DFT results

crystal	symmetry	system	functional	mean atomic volume [Å3/atom]	measured
CdPt5Pd2	No. 139	-	LDA+SOC	14.9	-
ordered Cd0.5Zn0.5O	No. 156	+0.5% strain applied along the [1-100] axis	r2SCAN	14.1	-
K2Ga2As3	No. 14	+2.25% strain applied along the [100] axis	PBEsol	26.0	unstrained K2Ga2As3 (P21/c): volume = 25.95 Å³/atom (diffraction)
La2YAg	No. 139	-	r2SCAN	30.8	-
UPd2Ge2	No. 139	-	r2SCAN	18.5	-
MgHgZnCdS4	Cm	-	PBEsol	22.8	-
TiTaNiSi3	No. 38	-	r2SCAN	14.0	-
CsMg4SbAs2	No. 123	-	LDA	27.0	-
Ba2InBiO6	P4/mmm	P4/mmm order with 33% unlike pairs	PET-OMat-S+D3(BJ) (machine-learned potential)	15.7	-
Kr	No. 229	1 GPa	rVV10	37.8	-
Ti5FeZn4	No. 123	-	LDA	13.9	-
Ta2Co2AlAs	I-42d	-	PBEsol	15.2	-
TiS2	No. 166	-	BEEF-vdW	22.1	TiS2 (C2/m): volume = 39.12 Å³/atom (diffraction)
MgSbTe2I	No. 12	-	LDA	31.0	-
famatinite-type Cu3SbSe4	-	-0.75% equibiaxial strain in (110)	PBEsol	22.0	unstrained Cu3SbSe4 (I-42m): volume = 22.59 Å³/atom (diffraction)
TiSnPtS6	No. 163	-	rev-vdW-DF2	20.9	-
FrKMnF5	No. 47	-	r2SCAN	19.8	-
CCl4	Cmc21	-	optB88-vdW	22.1	-
CeOF	No. 194	-	SevenNet-l3i5 (machine-learned potential)	13.8	-
Ta2Co5NiAl4	I4/mmm	-	r2SCAN+rVV10	12.1	-
PtPdNi2SiGe3	No. 6	-	optB88-vdW	15.3	-
ordered Cs0.75Rb0.25Cl	No. 229	-	LDA	30.3	-
V5CoSi2	No. 115	+2.4% strain applied along the [110] axis	r2SCAN	12.5	-
MnTaMoIr	No. 215	-	PET-OMat-S (machine-learned potential)	15.4	-